According to PBE0, RbCu2VS4 [Ama2] (on the r2SCAN structure) has a calculated minimum direct band gap of 2.95 eV. Experiment gives it a band gap of 1.45 eV (optical measurement).

At the r2SCAN+D4 level, Cs2MgSn3Se8 [No. 19] shows a calculated minimum direct band gap of 1.74 eV. In the lab, it shows a band gap of 1.92 eV (orthorhombic).

At the BLYP level, Pb2VO2(SeO3)2Cl [No. 4] shows a calculated minimum direct band gap of 1.78 eV.

According to G₀W₀@r2SCAN, InSb2Se4Br [C2/m] (on the r2SCAN+rVV10 structure) has a calculated minimum direct band gap of 1.79 eV. When InSb2Se4Br (C2/m) is measured, the band gap is 1.35 eV (UV-vis diffuse reflectance).